Compound	Symmetry	Case	Functional	Remark	Volume [Å³/atom]	lab value
Al2Ga4N3P3	P3m1, #156	(0001) biaxial strain, ε = -1%	GGA-PBEsol	-	14.9	-
Pd2GeSi	Pmn21, #31	(010) biaxial strain, ε = -2%	PET-OMAD-S (machine-learned potential)	-	14.9	-
MoNb2Ta2C5	R-3m, #166	-	GGA-PBE	-	11.1	-
SbGa2P2As	Imm2	-3% biaxial strain in the (100) plane	PET-OMAD-S (machine-learned potential)	-	21.3	-
CuSn2CdO4	P4mm, #99	at a pressure of 1 GPa	rev-vdW-DF2	-	15.8	-
Ga3In2P2As3	Imm2, #44	at a pressure of 1 GPa	PET-OMat-S (machine-learned potential)	-	24.4	-
Ta3Hf2CrSb2	Pm	-	GGA-PBE	-	18.9	-
Cu	-	-	GGA-PBE	-	12.1	volume = 11.81 Å³/atom (diffraction)
La4Y2O9	C2/m	at 5 GPa	GGA-PBE	-	15.2	-
WMoP3Bi	Cm, #8	-	PET-MAD-S 1.6 (machine-learned potential)	-	17.1	-
RuTiO3	R3c, #161	-	PET-OMat-S (machine-learned potential)	-	10.4	-
HfV2H4	I41/a	-1.5% biaxial strain in the (001) plane	GGA-PBE	-	8.1	-
MoO3	Pm-3m	-	PET-MAD-S 1.6 (machine-learned potential)	-	13.6	MoO3 (Pnma): volume = 12.69 Å³/atom (diffraction)
Cd3Mg2SeTe4	R3m, #160	-	vdW-DF-cx	-	32.7	-
CuHf	Cm, #8	-	PET-OMAD-S (machine-learned potential)	-	16.4	-
Zr3HfO8	Amm2	-	SevenNet-l3i5 (machine-learned potential)	-	11.6	-
WMg4SiO8	P3m1, #156	-	GGA-PBEsol	-	11.1	-
Ti3MoGe4	R3, #146	-	MACE-MPA-0 (machine-learned potential)	-	16.0	-
AlSc2N3	Immm, #71	-	GGA-PBE	-	10.6	-
WGe2	I4/mmm, #139	at a pressure of 1.5 GPa	GGA-PBEsol	-	14.8	-
MoWS4	P2/m, #10	-	DFT-LDA	-	16.6	-
ZnCdO2	P3m1, #156	(0001) biaxial strain, ε = -1.5%	PET-OMat-S+D3(BJ) (machine-learned potential)	-	14.0	-
MnP-type NiSi	Pnma, #62	at a pressure of 15 GPa	GGA-PBEsol	-	11.0	NiSi (Pnma) at ambient pressure: volume = 12.15 Å³/atom (diffraction)
Au2RbCsO4	Amm2, #38	-	MACE-MPA-0+D3(BJ) (machine-learned potential)	doubtful: it relaxed to a cell whose proportions differ from the given one's by over 8%	23.1	-
Cu3Co	R-3m, #166	(11-20) biaxial strain, ε = -1.5%	MEAM (force field)	-	11.5	-
FeBi2VO6	C2/c, #15	-	PBE+U	-	13.0	-
HfSiO4	C2/m, #12	-	GGA-PBEsol	-	12.0	HfSiO4 (I41/amd): volume = 10.73 Å³/atom (diffraction)
SnWS2Te2	Imm2, #44	-	PET-OMat-S (machine-learned potential)	-	29.8	-
GeSi9	R3m, #160	(0001) biaxial strain, ε = -1.5%	GGA-PBE	-	20.2	-
SnSi7	P-4m2, #115	-	SevenNet-0 (machine-learned potential)	-	21.7	-
TiSiO4	P2, #3	uniaxial [010] strain of -2.4%	SevenNet-0 (machine-learned potential)	-	16.6	-
zinc-blende SiC	-	(111) biaxial strain, ε = -2%	CHGNet 0.3.0 (machine-learned potential)	-	10.2	unstrained SiC (F-43m): volume = 10.35 Å³/atom (diffraction)